At the HSE06@PBE level, cubic perovskite potassium magnesium trifluoride shows a calculated E_gap of 9.19 eV.

At the HSE06@PBE level, Cd3ZnS2Se2 in Pm, No. 6 (-2.4% biaxial strain in the (001) plane) shows a calculated minimum vertical band gap of 1.754 eV.

According to revPBE, L12 ScPd3 has a V/N of 16.4 A^3/atom. As measured, it has a volume of 15.50 Å³/atom (diffraction).

According to PET-OMat-S (machine-learned potential), Ta2CoCuSn2 intermetallic in P3m1, No. 156 has a V/N of 17.1 A^3/atom.

According to vdW-DF2, hexagonal gallium(III) nitride (-0.75% biaxial strain in the (0001) plane) has a calculated E_gap of 1.29 eV. Experimentally, unstrained GaN (wurtzite, P63mc) has a band gap of 3.5 eV (300 K).

At the PBE level, LiMg2Hg in Fm-3m shows a K0 of 43 GPa.

According to PBEsol, lanthanum thorium tungsten boride (LaThW2B8) in Amm2, No. 38 (+1.5% biaxial strain in the (001) plane, other dimensions held) has a mean density of states in a window of roughly ±0.4 eV centred on EF of 0.251 states/eV per atom, a total energy per atom referenced to zero strain of 8.831 meV atom⁻¹ and an average in-plane stress (tensile positive) of 7.988 GPa.

According to MACE-MPA-0 (machine-learned potential), Cd4GeSiO8 in I-4, No. 82 has a V/N of 14.7 A^3/atom.